Computed values

[r2SCAN+D4] Cs₂CuCl₄ (cesium copper chloride) (space group #62): polycrystalline shear modulus G = 5.33 GPa, orientation-averaged Young's modulus = 14.3 GPa, isotropic Poisson's ratio = 0.340, C11 = 25.9 GPa, C12 = 7.1 GPa, C13 = 11.6 GPa
[r²SCAN] double perovskite Ca₃WO₆: average volume per atom = 12.8 A^3/atom [experiment: volume = 12.91 Å³/atom (diffraction)]
[AM05] Ti₂CS MAX phase: polycrystalline shear modulus G = 146 GPa, orientation-averaged Young's modulus = 351 GPa, isotropic Poisson's ratio = 0.202, C11 = 357 GPa, C12 = 105 GPa, C13 = 115 GPa [experiment: shear modulus = 125 GPa (hexagonal 211 MAX phase, ceramic, 300 K, ultrasonic echo-pulse), Young's modulus = 316 GPa (polycrystal), Poisson's ratio = 0.16 (211 MAX phase)]
[r²SCAN] AlB2-type MnB₂ (space group #191): average volume per atom = 7.9 A^3/atom [experiment: volume = 7.92 Å³/atom (diffraction)]